Simulation summary

crystal & symmetry & experiment & functional & remark & result \\
\hline
CoTiTa3O10 & P42nm, no. 102 & - & r2SCAN & - & volume 11.3 Å^3/atom \\
Ba2TaP3 & Cmcm, no. 63 & - & r2SCAN & - & ρ_calc 5.56 g cm⁻³; formation energy ΔE_cp relative to the most competing phases 15 meV per atom; E_coh per atom 4.85 eV atom⁻¹ \\
CaAlSiN3 & Cc & CaAlSiN3 (orthorhombic, Cmc21): band gap 4.91 eV & HSE06 & - & calculated energy band gap 4.73 eV \\
Cd2In2Se5 & Pm & - & r2SCAN+rVV10 & - & net magnetic moment μ 0.00 μ_B/atom \\
Nb2SnB2 & Pmmn & - & r2SCAN & - & ρ_calc 7.57 g cm⁻³; formation energy ΔE_cp relative to the most competing phases 143 meV per atom; E_coh per atom 6.24 eV atom⁻¹; N(E_F) 0.36 per eV per atom \\
MnFeTi2O6 & P1 & - & r2SCAN+U & - & modulus of rigidity (G) 69 GPa; elastic modulus (E) 183 GPa \\
Mg16Sb8N23F & P1, no. 1 & - & r2SCAN & - & volume 13.6 Å^3/atom \\
NaSr5Ni6Ir2Zn2Si2 & P-3m1 & - & r2SCAN+rVV10 & - & volume 22.5 Å^3/atom \\
(COS)2(CO2)9 & Pc, no. 7 & - & r2SCAN+rVV10 & - & volume 14.9 Å^3/atom \\
FeGa(AsO4)2 & C2, no. 5 & - & r2SCAN+U & the magnetic order is undecided & net magnetic moment μ 0.42 μ_B/atom \\
TaW4GeB2(114) slab & I4/mcm, no. 140 & - & r2SCAN & - & surface energy γ 2.77 J m-2 \\
Cs3AuI2 & Amm2, no. 38 & - & r2SCAN+rVV10 & - & smallest separation ΔE_min to the next band for near-edge hole states 0.99 eV; hole effective mass in the lightest direction 1.20 mₑ; abs(E_v↑ − E_v↓) 0.00 eV; vertical energy spacing from the valence band edge to the next band below 1.11 eV \\
LaRhPdP & Cmcm & - & r2SCAN & - & volume 18.9 Å^3/atom \\
KInH4(211) slab & Pnma, no. 62 & - & r2SCAN & perhaps lowered by a distortion & surface energy γ 0.14 J m-2 \\
Ti2PSe2 & P63/mmc & - & r2SCAN & - & calculated energy band gap 0.00 eV \\
NaOsO3 & P21/m, no. 11 & NaOsO3 (perovskite, Pnma): ordered moment 1 μB (for Os) & r2SCAN & - & largest local moment 0.76 Bohr magnetons; magnetisation μ_0M 0.00 T; magnetic energy difference ΔE = E_other − E_FM (lowest-energy other order) -97 meV per magnetic atom \\